{"compound": "BiSb3Se3Te3", "space_group": "Cm", "system": "isolated sheet, layer number N = 1", "method": "PBEsol+D3(BJ)", "remark": "doubtful", "ionization potential [eV]": 5.6}
{"compound": "InGa4N5", "space_group": "I-4", "method": "PBEsol", "computed largest Eg near the Fermi energy [eV]": 1.154, "computed energy separation between the highest filled and lowest empty states [eV]": 1.154, "experimental value": "In0.20Ga0.80N (alloy, P63mc): band gap = 2.4 eV (film, 298 K, n-type, corrected for Fermi energy using interpolated electron mass, resonant Raman scattering)"}
{"compound": "Al2GaAs3", "space_group": "P1", "method": "r²SCAN", "me* [m_e]": 0.17}
{"compound": "GeTiO3", "space_group": "P4mm", "method": "MACE-MPA-0 (machine-learned potential)", "average volume per atom [A^3/atom]": 13}
{"compound": "In2GaAsSb2", "space_group": "P3m1", "method": "PET-MAD-S 1.6 (machine-learned potential)", "E_form [eV per atom]": -0.3}
{"compound": "HfTiO4", "space_group": "I4_1/amd", "method": "HSEsol", "computed VBM–CBM gap [eV]": 5.2, "experimental value": "HfTiO4 (orthorhombic, Pbcn): optical gap = 3.42 eV (film, annealed, indirect allowed transition, XPS Hf:Ti 0.38:0.62, optical absorption)"}
{"compound": "rutile RuO2", "system": "Ga dopant on a Ru site, site fraction 1/8", "method": "r²SCAN", "a-axis length [Å]": 4.486, "lattice constant c [Å]": 3.099, "⟨dNN⟩ (dopant site, 6-fold coordination) [Å]": 1.983, "lattice volume change on a per-atom basis [%]": -0.334}
{"compound": "cubic SrHfO3", "system": "neutral O interstitial, pure-element reservoirs, 40-atom supercell", "method": "r²SCAN", "remark": "doubtful: it includes the strain energy of another functional's geometry", "formation energy [eV]": 2.1}
{"compound": "(111)-oriented FeCo3 surface", "space_group": "Pm-3m", "system": "film 4.0 angstroms in thickness", "method": "MEAM (force field)", "surface energy γ [J m⁻²]": 2.1}
{"compound": "GeSiO4", "space_group": "P-421m", "system": "(001) surface, 16.7 Å film", "method": "LDA", "electron affinity [eV]": 5.6}
{"compound": "RuCuAl4", "space_group": "P4/mmm", "system": "neutral Ru vacancy, pure-element reservoirs, 24-atom supercell", "method": "LDA", "remark": "doubtful: it includes the strain energy of another functional's geometry", "formation energy [eV]": 2.8}
{"compound": "GaAs", "space_group": "P-3m1", "system": "Si substituting for Ga, 1 in 18", "method": "PBE", "ΔE_sub [eV]": 0.3}
{"compound": "Sc2GaAlN4", "space_group": "R3m", "system": "neutral Sc-on-Ga antisite, 32-atom cell, from the pure elements", "method": "PET-OMAD-S (machine-learned potential)", "formation energy [eV]": -3.7}
{"compound": "SrCaAl2O6", "space_group": "P4/mmm", "system": "neutral Al vacancy, 30-atom cell, from the pure elements", "method": "MACE-MPA-0 (machine-learned potential)", "formation energy [eV]": 11.9}
{"compound": "(100)-oriented Sc4InN5 surface", "space_group": "I4/m", "system": "film 3.6 angstroms in thickness", "method": "PBE", "surface energy γ [J m⁻²]": 1.3}
{"compound": "In2GaP2Sb", "space_group": "P3m1", "system": "neutral In vacancy (next to 1 P and 3 Sb), periodic cell with 24 atoms", "method": "PBEsol", "mean radial shift ⟨Δr⟩ of the defect's first neighbours (negative if inward) [Å]": -0.472, "maximum atomic displacement in the host lattice [Å]": 0.559}
{"compound": "orthorhombic tridymite (SiO2)", "space_group": "C222_1", "system": "(110) slab, film 8.7 angstroms in thickness", "method": "PBEsol", "surface energy γ [J m⁻²]": 1.1, "experimental value": "SiO2 (amorphous): mean surface energy = 0.259 J/m² (296 K, surface in air, HF solution calorimetry)"}
{"compound": "MnP-type IrSi", "space_group": "Pnma", "method": "PBE", "a-axis length [Å]": 5.575, "cell parameter along the b axis [Å]": 3.275, "lattice constant c [Å]": 6.315, "experimental value": "a = 5.558, b = 3.211, c = 6.273 Å (diffraction, on the paper's own axes)"}
{"compound": "Al4Se3S", "space_group": "P3m1", "system": "neutral Al vacancy (site 2 of 4), 32-atom cell, from the pure elements", "method": "PBE+D3(BJ)", "formation energy [eV]": 2.5}
{"compound": "AlBP2", "space_group": "P3m1", "system": "neutral B vacancy (site 2 of 3), 48-atom cell", "method": "r²SCAN", "mean radial shift ⟨Δr⟩ of the defect's first neighbours (negative if inward) [Å]": -0.337, "maximum atomic displacement in the host lattice [Å]": 1.772}
{"compound": "Mg2PtSi", "space_group": "P63/mmc", "method": "PBEsol", "average volume per atom [A^3/atom]": 17, "experimental value": "volume = 16.73 Å³/atom (diffraction)"}
{"compound": "Ru5Pt", "space_group": "Pmmn", "method": "PBEsol+SOC", "N(E) within ~0.4 eV of EF [states/eV per atom]": 0.965}
{"compound": "ZrTi3N4", "space_group": "Cmmm", "method": "r²SCAN", "a-axis length [Å]": 6.154, "cell parameter along the b axis [Å]": 12.29, "lattice constant c [Å]": 4.345, "crystal density [g/cm3]": 5.882, "avg. NN distance rNN [Å]": 2.139, "average distance between Zr and its 6 nearest neighbours [Å]": 2.192}
{"compound": "KCu3S2", "space_group": "C2/m", "method": "PBEsol", "minimum atomic pair distance r_min [Å]": 2.216}